First-principles data

Br substituting for Te (site 2 of 2) in In4SbTe3 (I4/mmm) (1 in 12) was studied in PET-OMAD-S (machine-learned potential), where its substitution energy equals -0.60 eV.
Within PBEsol, Sb substituting for Mg (site 1 of 2) in Mg2WMoO6 (R3) (1 in 8) is found to have a density of states within about 0.4 eV of the Fermi level of 0.345 states/eV per atom, a spin polarisation near the Fermi level of -25.36 %, a net spin moment of the cell of 6.986 μB and a largest spin moment on one atom of 1.494 μB.
Tin substituting for arsenic (Sn_As) in orthorhombic ScAsS3 (Pnma) (substituted fraction x = 1/8) was studied in r2SCAN+rVV10 (remark: doubtful: it includes the strain energy of another functional's geometry), where its substitution energy equals -0.43 eV.
Within HISS, the (100) surface of La3Fe2N3P2 (I4/mmm) (5.6 Å film) is found to have a magnetic moment of 0.48 μB per atom.
Within HSE06, orthorhombic ScMnAlS4 (Imma) is found to have a calculated widest gap near the Fermi level of 1.251 eV, a calculated gap between filled and empty levels of 1.251 eV and a largest spin moment on one atom of 4.525 μB.
The (100) facet of tetragonal RbMgAgTe2 (I-4m2) (11.2 Å thick film) was studied in r2SCAN+SOC (remark: doubtful: it includes the strain energy of another functional's geometry), where its surface energy equals 0.44 J/m².
Within r²SCAN, the (110) facet of tetragonal ScHf4Zn5 (P4/mmm) (4.6 Å thick film) is found to have a mean distance to the nearest neighbour of 2.763 Å, a distance between the film's outermost nuclei of 2.640 Å and a shortest distance between two atoms of 2.733 Å.
Within GAM, In2AsSb (I-42d) is found to have a calculated band gap of 0.00 eV. As measured, InAs0.50Sb0.50 (alloy, zinc blende, F-43m) has a band gap of 0.11 eV (film, 5 K, magneto-infrared transmission).
Within LDA, a neutral nickel-on-palladium antisite defect (Ni_Pd) in cubic Pd2NiZn (Fm-3m) (vs. pure elements, 32 atoms/cell) (remark: doubtful: it includes the strain energy of another functional's geometry) is found to have a formation energy of 0.80 eV.
orthorhombic Rh4Cu2Ag3 (Immm) was studied in PET-OMAD-S (machine-learned potential), where its shear modulus (Hill average) equals 56.46 GPa, its Young's modulus (Hill average) equals 153.2 GPa, its highest zone-centre vibration of the computed cell equals 216.0 cm⁻¹, its energy of mixing from Rh4Cu5 and Rh4Ag5 in the I4/mmm structure equals 36.12 meV/atom, its Poisson's ratio (Hill average) equals 0.357 and its longitudinal speed of sound in a polycrystal equals 4.741 km/s.
Bi substituting for W (site 2 of 2) in WN (P63mc) (1 in 16) was studied in AM05, where its density of states within about 0.4 eV of the Fermi level equals 0.388 states/eV per atom.
The (11-20) facet of trigonal Fe5Ge (P-3m1) (8.0 Å thick film) was studied in PBEsol, where its magnetic moment equals 1.85 μB per atom.